Simulation summary

At the PBE+U level, AgCuV2O6 (space group Cmcm) shows a net magnetization of 0.0 μB/atom.

At the optB88-vdW level, GaAlP2 (space group P-4m2) shows a cell volume per atom of 21 Å^3/atom.

At the LAK level, Sn3SiC4 (space group P-43m) (+1.6% biaxial strain in the (001) plane) shows a cell volume per atom of 15 Å^3/atom.

At the DFT-LDA level, W2MoReTe8 (space group Pm, #6) (under 2 GPa) shows a DOS within ~0.4 eV of E_F of 0.411 states/eV per atom.

According to GGA-PBE, GaAl2N3 (space group P3m1, #156) has a cell volume per atom of 11 Å^3/atom.

At the CHGNet 0.3.0 (machine-learned potential) level, TaMn2 (space group P63/mmc, #194) (remark: without LO-TO splitting) shows a top zone-centre optical mode of 203 1/cm.

According to HSE06 hybrid DFT, BaSrHfSnO6 (space group F-43m, #216) has a computed minimum vertical band gap of 5.857 eV.

At the r2SCAN meta-GGA level, GaB2As2Sb (space group P3m1) shows a Voigt–Reuss–Hill shear modulus of 75.26 GPa, a polycrystalline Young's modulus (Hill) of 179.5 GPa, an elastic constant C11 of 198.9 GPa, an elastic constant C12 of 45.90 GPa and an elastic constant C13 of 37.54 GPa.

At the GGA-PBE level, Pb3Ge5 (space group Cm, #8) (in the Sn3Ge5 lattice) shows a computed electronic band gap of 0.0 eV.

At the GGA-PBEsol level, LiBaAs (space group P-6m2, #187) ((0001) biaxial strain, ε_∥ = +2.4%, ε_⊥ = 0) (remark: without LO-TO splitting) shows a top zone-centre optical mode of 326 1/cm.

According to PBE+D3(BJ), W3MoS8 (space group P-6m2, #187) (biaxial ε_∥ = +1.5%, (0001) plane) has a unit-cell parameter a of 3.200 angstrom, a unit-cell parameter c of 24.11 angstrom, a mass density of 7.022 g/cm3, a mean distance to the closest neighbouring atom of 2.415 angstrom, a min. Mo–1NN distance of 2.410 angstrom and a maximum distance from Mo to its first-shell neighbors of 2.410 angstrom.

According to SevenNet-l3i5 (machine-learned potential), InAl3O6 (space group Pm) has a cell volume per atom of 15 Å^3/atom.

As measured, HfS2 (P-3m1) has a band gap of 2.06 eV (20 K, transmittance and thermoreflectance). According to HSE03, 1T-HfS2 (space group P-3m1) has a computed electronic band gap of 1.4 eV.

At the GFN1-xTB (tight binding) level, β-trisilicon tetranitride ([0001] axis strained uniaxially by +0.75%) shows an orientationally averaged effective hole mass (harmonic average) of 1.685 m_0, an E_strain of 0.636 meV atom⁻¹ and a uniaxial tensile stress (negative in compression) of 2.395 GPa.

At the GGA-PBE level, FeNiB (space group Fmmm) (-1% biaxial strain in the (010) plane) shows a net magnetization of 0.6 μB/atom.

According to r2SCAN meta-GGA, ScGaN2 (space group P3m1, #156) has a computed minimum vertical band gap of 2.733 eV.

In experiments on Ga2O3 (C2/m), the volume is 10.44 Å³/atom (273 K, diffraction). According to GGA-PBEsol, α-Ga2O3 (space group R-3c) has a cell volume per atom of 10 Å^3/atom.

At the DFT-LDA level, MgZnO2 (space group R-3m) (-3% uniaxial strain along [0001]) shows a cell volume per atom of 9 Å^3/atom.

According to GGA-PBE, Si2CGe (space group Cm, #8) has a formation enthalpy of 0.2 eV/atom.

According to DFT-LDA, a sheet of Bi3SbTe6 has an ionization potential (IP) of 5.4 eV.

At the r2SCAN meta-GGA level, PbSrHf2O6 (space group P4/mmm, #123) (remark: doubtful) shows an orientationally averaged effective hole mass (harmonic average) of 1.494 m_0.

At the GGA-PBE level, IrCo3 (space group Cmmm, #65) shows a unit-cell parameter a of 5.157 angstrom, a cell parameter along the b axis of 7.170 angstrom, a unit-cell parameter c of 2.595 angstrom, a mass density of 12.77 g/cm3 and a mean distance to the closest neighbouring atom of 2.561 angstrom.

According to r2SCAN meta-GGA, TaIr2WO8 (space group Cmm2) has a formation enthalpy of -1.8 eV/atom.

At the optB88-vdW level, WV3Si2Ge2 (space group Pm, #6) (sheared by +3% between the [010] and [100] axes) shows a computed electronic band gap of 0.0 eV.